Simulation summary

K2TeOF4 (space group Cmcm) / r2SCAN+D3(BJ) / calculated smallest direct gap: 5.487 eV
SrHfO3 (space group Cmcm), under uniaxial strain of +1% in the [100] direction, other dimensions fixed / PBE / calculated smallest direct gap: 3.974 eV [experiment: SrHfO3 (Pnma): band gap = 6.1 eV (film, spectroscopic ellipsometry)]
ordered Na0.5Li0.5Cl (space group P4/mmm) / LDA / calculated smallest direct gap: 5.639 eV
2H-SiC, (10-10) biaxial strain, ε = +1.2% / GW (G₀W₀@PBE) / calculated smallest direct gap: 4.928 eV [experiment: unstrained SiC (cubic, F-43m): smallest direct gap = 6.0 eV (300 K)]
LiAlTi2O6 (space group Pmm2) / LDA / calculated smallest direct gap: 3.107 eV
SiO2 (space group P6422) / PBEsol / calculated smallest direct gap: 5.655 eV [experiment: SiO2 (P42/mnm): optical gap = 8.75 eV (single crystal, 290 K, optical absorption threshold)]
ordered Hg0.5Zn0.5Se0.5Te0.5 (space group Pmm2) / HSE06 / calculated smallest direct gap: 0.553 eV
KSn2Cl5 (space group I4/mcm), at 2 GPa / HSE06 / calculated smallest direct gap: 3.884 eV